Calculated properties

Calculations on Na4Au2PSb [Amm2] with HISS yield a calculated electronic band gap of 0.9 eV. Calculations on α-molybdenum ditelluride (-0.5% uniaxial strain along [0001]) with r2SCAN+rVV10 yield a calculated electronic band gap of 0.8 eV. Measurements on unstrained MoTe2 (2H hexagonal, P63/mmc) find a band gap of 0.83 eV. Calculations on ordered Mg₀.₅Hg₀.₅SnAs₁.₅P₀.₅ [P1, #1] (+1.5% biaxial strain in the (001) plane) with PBEsol0+SOC yield a calculated electronic band gap of 1.2 eV. With HSE, we obtain for K4 Sb2 Zn1 [R3̄m, #166] (+2% biaxial strain in the (10-10) plane, other dimensions held) a calculated electronic band gap of 1.4 eV. Calculations on Mo1 N2 V1 [Pnnm, #58] with GGA-PBEsol yield a calculated electronic band gap of 0.0 eV. Calculations on ordered Mg₀.₇₅Cd₀.₂₅Se [P4̄3m, #215] with HSE yield a calculated electronic band gap of 3.0 eV. Calculations on As1 N2 S1 Ti4 [P6̄m2, #187] with HSE yield a calculated electronic band gap of 0.0 eV. Calculations on CsO3Br [R3m] with HSEsol yield a calculated electronic band gap of 5.8 eV. With AM05, we obtain for Cl4 Hg1 Pb1 Tl2 [C2/m, #12] (-3% biaxial strain in the (100) plane) a calculated electronic band gap of 1.8 eV. With HSE, we obtain for ordered CaCu₂Te₁.₅Se₀.₅ [Cm, #8] (at 3 GPa) a calculated electronic band gap of 1.7 eV. Calculations on Al4 Ir3 Pt1 [Pmmm, #47] with GGA-PBEsol yield a calculated electronic band gap of 0.0 eV. With CAM-B3LYP, we obtain for YAsO3 [R3m] a calculated electronic band gap of 8.6 eV.